DFT results

Within DFT-r2SCAN, Mg3SbN (space group P6_3/mmc) is found to have a volume per atom of 17 Å^3/atom. Within DFT-r2SCAN, SrNiF6 (space group P2/c) (no spin) is found to have a volume per atom of 12 Å^3/atom. Measurements on SrNiF6 (R-3m) find a volume of 12.02 Å³/atom (diffraction). CrNb9O7 (space group P4/mmm) was studied in DFT-r2SCAN, where its volume per atom equals 13 Å^3/atom. Ag2Ir2O5 (space group P2_1/c) was studied in DFT-r2SCAN, where its volume per atom equals 12 Å^3/atom. SrZnS2 (space group Cmc21) was studied in DFT-r2SCAN, where its volume per atom equals 24 Å^3/atom. LaAu3Zn5 (space group P4/mmm) was studied in DFT-r2SCAN, where its volume per atom equals 18 Å^3/atom. Li4TaV2Mo5N12 (space group P321) was studied in DFT-PBEsol, where its volume per atom equals 9 Å^3/atom. CeCuCl6 (space group P2/c) was studied in r2SCAN+U, where its volume per atom equals 25 Å^3/atom. Within DFT-r2SCAN, Zn3O2 (space group P-4m2) is found to have a volume per atom of 14 Å^3/atom. CoPd11Si4 (space group Pm) was studied in DFT-r2SCAN, where its volume per atom equals 14 Å^3/atom. Within r2SCAN+rVV10, SbSiTe4 (space group P63/mmc) is found to have a volume per atom of 30 Å^3/atom. BaHfWO6 (space group P312) was studied in DFT-r2SCAN, where its volume per atom equals 16 Å^3/atom.